DFT results

crystal & symmetry & system & functional & remark & result & experiment \\
\hline
RuPdSi & #216 & - & PET-OMat-S (machine-learned potential) & - & lowest optical-branch frequency at the BZ center (negative for an imaginary mode) 212.3 cm-1 & - \\
InAsO₄ & #141 & - & r²SCAN & - & me* 0.25 m₀ & - \\
CoAl₄ & #139 & +2.25% shear strain between [110] and [001] & r²SCAN & - & electron-phonon resistivity at 300 K 8.1 μΩ cm & - \\
Li₆S₂Se & #139 & +0.75% biaxial strain in the (001) plane & GGA-PBEsol & without LO-TO splitting & highest-frequency Γ mode without LO–TO splitting 475 cm-1 & - \\
HfTi₂N & #65 & - & PET-OMat-S (machine-learned potential) & - & V/N 14.9 Å^3/atom & - \\
NaCd2GaSeS3 & Cm & - & PET-MAD-S 1.6 (machine-learned potential) & - & formation energy from the elements -0.96 eV per atom & - \\
ordered Hf₀.₂₅Zr₀.₇₅N & #221 & - & SOGGA & - & B0 280 GPa & - \\
Ag₂ZnBr₄ & #82 & - & GGA-PBEsol & - & me* 0.25 m₀ & - \\
Li₃Sc₃Ag₃Al₂Ga & #44 & +1% biaxial strain in the (001) plane & GGA-PBEsol & - & lowest optical-branch frequency at the BZ center (negative for an imaginary mode) 67.57 cm-1 & - \\
TaTi₂SiC₄ & #156 & -1.6% uniaxial strain along [0001] & HSE & - & mean density of states in a window of roughly ±0.2 eV centred on EF 0.193 states/eV per atom; energy relative to the unstrained structure 2.246 meV atom⁻¹; axial stress under uniaxial loading (tensile positive) -3.503 GPa & - \\
Ba₂As & #139 & +1.5% biaxial strain in the (100) plane & GGA-PBEsol & - & V/N 36.5 Å^3/atom & unstrained Ba2As (I4/mmm): volume = 38.07 Å³/atom (diffraction) \\
NiAl₅ & #140 & - & SevenNet-l3i5 (machine-learned potential) & without LO-TO splitting & highest-frequency Γ mode without LO–TO splitting 411 cm-1 & - \\
RuIrGe2 & Pmc21 & - & DFT-LDA & - & V/N 14.4 Å^3/atom & - \\
ordered Cu₃In₀.₅Al₀.₅ & #187 & - & rMS-RPBEl & - & mean density of states in a window of roughly ±0.2 eV centred on EF 0.320 states/eV per atom & - \\
NaC & Immm & - & DD-r2SCANH & - & theoretical electronic band gap 6.65 eV & - \\
ordered Hg₀.₅Cd₀.₅S & #8 & - & PET-OMat-S (machine-learned potential) & - & V/N 26.6 Å^3/atom & - \\